Calculated properties

Q: What does MACE-MPA-0 (machine-learned potential) give for ordered In<sub>0.5</sub>Al<sub>0.5</sub>As (P-3m1, #164) (remark: without LO-TO splitting)?
A: The highest-frequency Γ mode without LO–TO splitting is 198 cm^-1.

Task: estimate the MACE-MPA-0 (machine-learned potential) result for ZrHfBa<sub>3</sub>O<sub>7</sub> (I4mm, #107) (remark: without LO-TO splitting).
Answer: highest-frequency Γ mode without LO–TO splitting 680 cm^-1

Q: What does LDA give for GaIn<sub>3</sub>NAs<sub>3</sub> (Pm, #6) (remark: without LO-TO splitting)?
A: The highest-frequency Γ mode without LO–TO splitting is 496 cm^-1.

Q: What does PET-MAD-S 1.6 (machine-learned potential) give for In<sub>3</sub>Li (Pm-3m, #221) (remark: without LO-TO splitting)?
A: The highest-frequency Γ mode without LO–TO splitting is 241 cm^-1.

Task: estimate the PBEsol result for Sn<sub>3</sub>HfO<sub>8</sub> (C222, #21) (with the lattice vectors of HfTi<sub>3</sub>O<sub>8</sub>) (remark: without LO-TO splitting).
Answer: highest-frequency Γ mode without LO–TO splitting 950 cm^-1

Q: What does PET-OMAD-S (machine-learned potential) give for WTeO3Se3 (Cmm2) (remark: without LO-TO splitting)?
A: The highest-frequency Γ mode without LO–TO splitting is 965 cm^-1.

Task: estimate the PET-OMat-S (machine-learned potential) result for TiFe (Pm-3m) (+2.4% biaxial strain in the (001) plane) (remark: without LO-TO splitting).
Answer: highest-frequency Γ mode without LO–TO splitting 216 cm^-1

Q: What does PET-OMat-S (machine-learned potential) give for Cu<sub>3</sub>Ba<sub>2</sub>As<sub>2</sub>O<sub>2</sub> (I4/mmm, #139) (remark: without LO-TO splitting)?
A: The highest-frequency Γ mode without LO–TO splitting is 384 cm^-1.

Q: What does PBEsol give for VCsBr<sub>3</sub> (P6<sub>3</sub>/mmc, #194) (remark: not the ground state; without LO-TO splitting)?
A: The highest-frequency Γ mode without LO–TO splitting is 288 cm^-1.

Q: What does PBE give for rock-salt LaAs (Fm-3m) (at 2 GPa) (remark: without LO-TO splitting)?
A: The highest-frequency Γ mode without LO–TO splitting is 130 cm^-1.

Q: What does PBEsol give for Ta<sub>2</sub>Zr (I4/mmm, #139) (+3% uniaxial strain parallel to [001]) (remark: without LO-TO splitting)?
A: The highest-frequency Γ mode without LO–TO splitting is 163 cm^-1.

Q: What does SevenNet-l3i5 (machine-learned potential) give for ordered Sn<sub>0.5</sub>Ge<sub>0.25</sub>Si<sub>0.25</sub> (R3m, #160) (remark: without LO-TO splitting)?
A: The highest-frequency Γ mode without LO–TO splitting is 312 cm^-1.

Q: What does PBEsol give for β-silicon nitride (P6<sub>3</sub>/m, #176) (relaxed from P63/m) (remark: without LO-TO splitting)?
A: The highest-frequency Γ mode without LO–TO splitting is 1040 cm^-1.
When Si3N4 (P63/m) is measured, the highest zone-centre phonon is 1047 cm⁻¹ (Raman).

Q: What does PET-MAD-S 1.6 (machine-learned potential) give for In<sub>6</sub>N<sub>5</sub>As (Cm, #8) (remark: without LO-TO splitting)?
A: The highest-frequency Γ mode without LO–TO splitting is 578 cm^-1.

Q: What does PET-OMat-S (machine-learned potential) give for NaSbSeTe (P3m1, #156) (remark: doubtful: it relaxed to a cell whose proportions differ from the given one's by over 8%; without LO-TO splitting)?
A: The highest-frequency Γ mode without LO–TO splitting is 192 cm^-1.

Task: estimate the SevenNet-l3i5+D3(BJ) (machine-learned potential) result for ordered GeS<sub>1.5</sub>Se<sub>0.5</sub> (P3m1, #156) (remark: without LO-TO splitting).
Answer: highest-frequency Γ mode without LO–TO splitting 342 cm^-1

Q: What does PET-OMat-S (machine-learned potential) give for Pt<sub>2</sub>AgTi (P4/mmm, #123) (remark: without LO-TO splitting)?
A: The highest-frequency Γ mode without LO–TO splitting is 188 cm^-1.

Q: What does PET-OMat-S (machine-learned potential) give for Ru2PtNi (P3m1) (remark: without LO-TO splitting)?
A: The highest-frequency Γ mode without LO–TO splitting is 270 cm^-1.

Q: What does PBEsol give for gamma-zirconium monohydride (P = 12 GPa) (remark: without LO-TO splitting)?
A: The highest-frequency Γ mode without LO–TO splitting is 1501 cm^-1.

Task: estimate the GFN1-xTB (tight binding) result for zinc-blende Sn<sub>0.5</sub>Ge<sub>0.5</sub> (biaxial ε<sub>∥</sub> = -3%, (001) plane) (remark: without LO-TO splitting).
Answer: highest-frequency Γ mode without LO–TO splitting 240 cm^-1

Task: estimate the PBE result for AlGaInN<sub>3</sub> (P3m1, #156) (biaxial ε<sub>∥</sub> = +1.5%, (11-20) plane) (remark: without LO-TO splitting).
Answer: highest-frequency Γ mode without LO–TO splitting 605 cm^-1

Task: estimate the PET-OMAD-S (machine-learned potential) result for ordered TiS<sub>1.75</sub>Se<sub>0.25</sub> (R3m, #160) (remark: without LO-TO splitting).
Answer: highest-frequency Γ mode without LO–TO splitting 365 cm^-1

Task: estimate the PBEsol result for rutile titanium dioxide (biaxial ε<sub>∥</sub> = -2.4%, (100) plane) (remark: without LO-TO splitting).
Answer: highest-frequency Γ mode without LO–TO splitting 806 cm^-1
When unstrained TiO2 (rutile, P42/mnm) is measured, the highest zone-centre phonon is 826 cm⁻¹ (Raman-active B2g mode).

Task: estimate the PET-OMAD-S (machine-learned potential) result for γ-titanium aluminide (with the lattice vectors of TiGa) (remark: without LO-TO splitting).
Answer: highest-frequency Γ mode without LO–TO splitting 339 cm^-1